{"compound": "rhombohedral KAsF6", "space_group": "R-3", "system": "+1.5% uniaxial deformation along [0001]", "method": "GGA-PBEsol", "remark": "without LO-TO splitting", "highest phonon wavenumber at q = 0 (without LO–TO splitting) [1/cm]": 655, "measured": "unstrained KAsF6 (R-3): highest zone-centre phonon 703 cm⁻¹ (powder, infrared absorption)"}
{"compound": "trigonal HfCrSi2C4", "space_group": "P3m1", "method": "MACE-MPA-0 (machine-learned potential)", "remark": "without LO-TO splitting", "highest phonon wavenumber at q = 0 (without LO–TO splitting) [1/cm]": 645}
{"compound": "wurtzite GaN", "space_group": "P63mc", "system": "+6.75% shear strain between [1-100] and [11-20]", "method": "HISS", "remark": "without LO-TO splitting", "highest phonon wavenumber at q = 0 (without LO–TO splitting) [1/cm]": 744, "measured": "unstrained GaN (P63mc): highest zone-centre phonon 692 cm⁻¹ (300 K, inelastic x-ray scattering)"}
{"compound": "LuPtP", "space_group": "P-6m2", "system": "on the lattice of YPtP", "method": "HSE", "remark": "without LO-TO splitting", "highest phonon wavenumber at q = 0 (without LO–TO splitting) [1/cm]": 322}
{"compound": "L10 NiFe", "space_group": "P4/mmm", "system": "biaxially strained by +1% in the (110) plane", "method": "HSE03", "remark": "without LO-TO splitting", "highest phonon wavenumber at q = 0 (without LO–TO splitting) [1/cm]": 245}
{"compound": "CdPb3Se3Te", "space_group": "R3m", "method": "SevenNet-l3i5 (machine-learned potential)", "remark": "without LO-TO splitting", "highest phonon wavenumber at q = 0 (without LO–TO splitting) [1/cm]": 164}
{"compound": "orthorhombic ZrZnInAl", "space_group": "Pmmm", "method": "DFT-LDA", "remark": "without LO-TO splitting", "highest phonon wavenumber at q = 0 (without LO–TO splitting) [1/cm]": 308}
{"compound": "cubic NaRhO2", "space_group": "Fd-3m", "method": "GGA-PBEsol", "remark": "without LO-TO splitting", "highest phonon wavenumber at q = 0 (without LO–TO splitting) [1/cm]": 523}